crystal, space group, case, lab value, method, result
Hf2S6V, C2/m, (010) plane strained biaxially by +2.4%, -, PBE+D3(BJ), a-axis lattice constant 13.21 Å; unit cell dimension b 3.460 Å; c 8.457 Å; density 5.348 g/cm^3; mean nearest-neighbour distance 2.458 Å; minimum first-shell coordination distance d_min of V 2.406 Å
La2ScTiO6, I4/m, -, -, PBE, a-axis lattice constant 5.628 Å; c 8.147 Å; density 6.006 g/cm^3; mean nearest-neighbour distance 2.117 Å
rutile MoO2, P42/mnm, -, "a = 4.847, c = 2.814 Å (diffraction); MoO2 (rutile-type): density 6.47 g/cm³", PBEsol, a-axis lattice constant 4.620 Å; c 3.162 Å; density 6.296 g/cm^3; mean nearest-neighbour distance 1.992 Å
Mg3Sb2, P-3m1, -, "a = 4.54, c = 7.23 Å (trigonal), density 4.088 g/cm³ (α)", PBEsol, a-axis lattice constant 4.555 Å; c 7.182 Å; density 4.071 g/cm^3; mean nearest-neighbour distance 2.877 Å; minimum first-shell coordination distance d_min of Sb 2.825 Å; distance from Sb to its farthest first-shell neighbor 3.082 Å
MoO6Te, P4/mmm, under 20 GPa, -, PBE, a-axis lattice constant 5.223 Å; c 3.695 Å; density 5.263 g/cm^3; mean nearest-neighbour distance 1.846 Å; minimum first-shell coordination distance d_min of Mo 1.846 Å; distance from Mo to its farthest first-shell neighbor 1.848 Å
Ni3PdSi4, Pm, uniaxial strain ε = +2.4% along [010], -, PBEsol, a-axis lattice constant 5.165 Å; unit cell dimension b 3.475 Å; c 5.608 Å; density 6.515 g/cm^3; mean nearest-neighbour distance 2.299 Å; minimum first-shell coordination distance d_min of Si 2.237 Å
CaMn2Ni, C2/m, -, -, PBE, a-axis lattice constant 9.032 Å; unit cell dimension b 5.397 Å; c 8.853 Å; conventional-cell β 110.3 deg
KLaO6Zr2, P4/mmm, -, -, PBEsol, a-axis lattice constant 4.093 Å; c 8.306 Å; density 5.446 g/cm^3; mean nearest-neighbour distance 2.217 Å
Cd3Hg3Se2Te4, P3m1, -, -, PBEsol, a-axis lattice constant 4.507 Å; c 22.03 Å; density 6.889 g/cm^3; mean nearest-neighbour distance 2.737 Å
AgCuTa2O6, R32, -0.5% uniaxial strain along [0001], -, PBEsol, a-axis lattice constant 5.324 Å; c 13.99 Å; density 9.131 g/cm^3; mean nearest-neighbour distance 2.025 Å; minimum first-shell coordination distance d_min of Ag 2.260 Å; distance from Ag to its farthest first-shell neighbor 2.260 Å
tetragonal perovskite O3RuSr, I4/mcm, (001) plane strained biaxially by +2.25%, "unstrained O3RuSr (orthorhombic perovskite, Pnma): density 6518 kg/m³", PBEsol, a-axis lattice constant 5.612 Å; c 7.664 Å; density 6.513 g/cm^3; mean nearest-neighbour distance 2.075 Å; minimum first-shell coordination distance d_min of Ru 1.916 Å; distance from Ru to its farthest first-shell neighbor 2.017 Å
Mo3W2, R-3m, under 10 GPa, -, PBEsol, a-axis lattice constant 2.929 Å; c 30.91 Å; density 14.22 g/cm^3; mean nearest-neighbour distance 2.660 Å; minimum first-shell coordination distance d_min of W 2.671 Å; distance from W to its farthest first-shell neighbor 2.929 Å